First-principles data

We ran r2SCAN on Pr3Pd4Ge4 (Immm) (remark: 4f levels left out) and found that its calculated band gap is 0.0 eV. We ran r2SCAN on L10 NbIr and found that its density is 14.95 g/cm³, its energy above competing phases is -1 meV/atom, its cohesive energy is 7.37 eV/atom and its states at Fermi level is 0.75 per eV per atom. As measured, NbIr (P4/mmm) has a density of 15.2 g/cm³ (L1_0). When SrSn3Te4(1 1 0) surface (P4/mmm) is calculated with r2SCAN+rVV10, the surface energy is 0.3 J/m2. We ran r2SCAN on TcFe3Ga2 (Cmmm) and found that its magnetic moment is 0.0 μB/atom. When A15 Mo3Ga(2 2 1) surface is calculated with r2SCAN, the work function is 4.2 eV. When Mo11CoSi24 (P1) is calculated with r2SCAN, the formation energy is -0.4 eV/atom. We ran HSE06 on orthorhombic GeS (Pnma) and found that its calculated least direct gap is 1.70 eV. In the lab, it shows a smallest direct gap of 1.59 eV (single crystal, 295 K, photoreflectance). We ran derived from HSE06, and from the study of a defect (r2SCAN, against HSE06's band edges) on interstitial H in moganite-type AlPO4 (P2/c) and found that its formation energy of H⁺ at hydrogen's donor level is 2.76 eV. When In4AsP3 (Amm2) is calculated with r2SCAN, the formation energy is -0.4 eV/atom. When Mn2Fe7 (P-3m1) is calculated with r2SCAN, the largest atomic moment is 3.49 μB, the magnetisation is 2.70 T and the lead of parallel spins over the best other order is 54.1 meV per magnetic atom. When a dilute Ge impurity in MgHf5N6 (C2/m) is calculated with r2SCAN, the heat of solution of Ge is 3.43 eV, the heat of solution of Ge at saturation is 3.59 eV and the change of volume by one atom of Ge is 15.9 Å³. We ran r2SCAN on the (001) surface of Mn2Ga3 (I4/mmm) and found that its surface energy is 0.8 J/m2. When an O interstitial in La2Ti2O7 (P21) is calculated with r2SCAN, against HSE06's band edges, the defect's donor level, below the conduction-band bottom is 3.44 eV, the defect's acceptor level, above the valence-band top is 2.52 eV and the defect's deepest level, from the nearer band edge is 1.97 eV. We ran r2SCAN on NaLaMgWO6 (C2/m) and found that its density is 6.44 g/cm³, its energy above competing phases is -22 meV/atom and its cohesive energy is 6.08 eV/atom. We ran r2SCAN on D0a TiCu3(1 0 0) surface and found that its surface energy is 1.9 J/m2. We ran r2SCAN+D4 on NbTe3 (Cmcm) and found that its volume is 27 Å³/atom. When CaSeO3 (P21/c) is calculated with DD-r2SCANH with spin-orbit coupling, the calculated band gap is 7.3 eV. We ran r2SCAN on W23TcN48 (C222) and found that its formation energy is -0.3 eV/atom. We ran r2SCAN on HoY3 (P63/mmc) and found that its volume is 33 Å³/atom. We ran r2SCAN+rVV10 on Mn3Pd5Sn2 (R-3m) and found that its density is 9.79 g/cm³, its energy above competing phases is 17 meV/atom, its cohesive energy is 4.49 eV/atom and its states at Fermi level is 0.40 per eV per atom. When Al12Pb(1 1 0) surface (I4/mmm) is calculated with r2SCAN, the surface energy is 0.8 J/m2. When GaAl2As3 (Cc) is calculated with r2SCAN, the bulk modulus is 75 GPa. We ran r2SCAN on Ba15ZnO4F24(0 1 0) surface (Cm) and found that its surface energy is 0.7 J/m2. We ran r2SCAN on a P interstitial in Zr3C2 (R-3m) (remark: for that concentration alone) and found that its binding energy of one added P atom is 2.67 eV. When ZnRh2O4 spinel is calculated with r2SCAN, the density is 7.20 g/cm³, the energy above competing phases is -37 meV/atom and the cohesive energy is 4.53 eV/atom. We ran r2SCAN on Ni3AuSi6 (R-3m) and found that its mean energy of a set of vacancies is 1.15 eV. When Mg3BN3 (P63/mmc) is calculated with r2SCAN, the magnetic moment is 0.0 μB/atom. When Zr6O(1 0 0) surface (P2221) is calculated with r2SCAN, the surface energy is 1.9 J/m2. We ran r2SCAN on Sc8MgC5 (C2/m) (remark: the magnetic order is undecided) and found that its magnetic moment is 0.1 μB/atom. We ran HSE06 on YTaN3 (P21/c) and found that its calculated least direct gap is 2.20 eV and its calculated band gap with spin-orbit coupling is 2.21 eV. When omega-Ti is calculated with r2SCAN, the share of the equilibrium shape on {0001} is 0.7 %. We ran a learned potential, harmonic, on a structure that the potential relaxed and DFT didn't on Al31WO48 (R3) (element: W) and found that its lowest optical phonon at Γ (negative if imaginary) by a learned potential is 147 cm⁻¹, its highest phonon at Γ without the LO shift by a learned potential is 857 cm⁻¹, its lowest phonon among the waves that double the cell (negative if imaginary) by a learned potential is 104 cm⁻¹, its most imaginary phonon (negative, or 0 if there is none) by a learned potential is 0 cm⁻¹, its top of the phonon spectrum by a learned potential is 887 cm⁻¹ and its mean phonon frequency by a learned potential is 502 cm⁻¹.